DFT results

According to DFT-PBEsol, Rb2PdF3I [Amm2] has a volume of 23.1 Å³/atom.
At the DFT-PBEsol level, Hg4MnSe2Te3 [Imm2] (remark: not the ground state) shows a volume of 31.2 Å³/atom.
At the DFT-PBEsol level, orthorhombic V3MoSi2Ge2 [Pmm2] shows a volume of 13.8 Å³/atom.
At the DFT-r2SCAN level, cubic Ti3Ga [Pm-3m] shows a volume of 16.1 Å³/atom. Experimentally, Ti3Ga (P63/mmc) has a volume of 16.54 Å³/atom (diffraction).
According to DFT-PBEsol, ScRhNiCu [F-43m] has a volume of 13.5 Å³/atom.
At the r2SCAN+SOC level, monoclinic NbRh [P2_1/m] shows a volume of 15.8 Å³/atom. In experiments on NbRh (P4/mmm), the volume is 15.38 Å³/atom (diffraction).
According to DFT (LDA), cubic TaRuCoZn [F-43m] has a volume of 13.1 Å³/atom.
According to vdW-DF3-opt2, tetragonal MgSc2Zr [P4/mmm] has a volume of 23.0 Å³/atom.
According to AM05, rhombohedral BaPtAl2 [R-3m] has a volume of 24.3 Å³/atom.
According to PET-OMAD-S (machine-learned potential), orthorhombic GeS2 [Fdd2] has a volume of 27.5 Å³/atom. As measured, it has a volume of 24.82 Å³/atom (diffraction).
At the PET-OMat-S (machine-learned potential) level, tetragonal Mn2CoZn [P4mm] (under an applied pressure of 2.5 GPa) shows a volume of 11.6 Å³/atom.
At the DFT-r2SCAN level, MgNiP [P4/nmm] shows a volume of 13.9 Å³/atom.
According to MACE-MPA-0 (machine-learned potential), cubic Rb2NbMnF6 [Fm-3m] has a volume of 17.4 Å³/atom.
At the PET-OMAD-S (machine-learned potential) level, Ta3Nb3CN2 [P3m1] shows a volume of 13.4 Å³/atom.
At the mBEEF level, cubic W3Ti [Fm-3m] shows a volume of 15.3 Å³/atom.
At the HISS level, monoclinic YLu3Sb2Te2 [Cm] shows a volume of 28.2 Å³/atom.
According to HSEsol, La2Rh4Zn5In [Cmmm] has a volume of 17.8 Å³/atom.
According to r2SCAN-L, rhombohedral GaAlB2N4 [R3m] (under an applied pressure of 6 GPa) has a volume of 8.2 Å³/atom.
At the MACE-MPA-0 (machine-learned potential) level, orthorhombic Eu2BiSb2 [Immm] shows a volume of 32.0 Å³/atom.
According to DFT-r2SCAN, tetragonal NbRh3Cd2 [P4/mmm] has a volume of 16.2 Å³/atom.
At the PET-OMat-S (machine-learned potential) level, cubic Ca6ZrS8 [Fm-3m] shows a volume of 24.4 Å³/atom.
According to PET-OMAD-S (machine-learned potential), AgAl3 [C2/c] has a volume of 16.3 Å³/atom.
At the DFT-HSE06 level, Sc6SiGeC2 [Fm-3m] (+1.6% biaxial strain in the (001) plane) shows a volume of 17.7 Å³/atom.
At the r2SCAN+SOC level, hexagonal Ti3IrPdIn3 [P-6] shows a volume of 17.9 Å³/atom.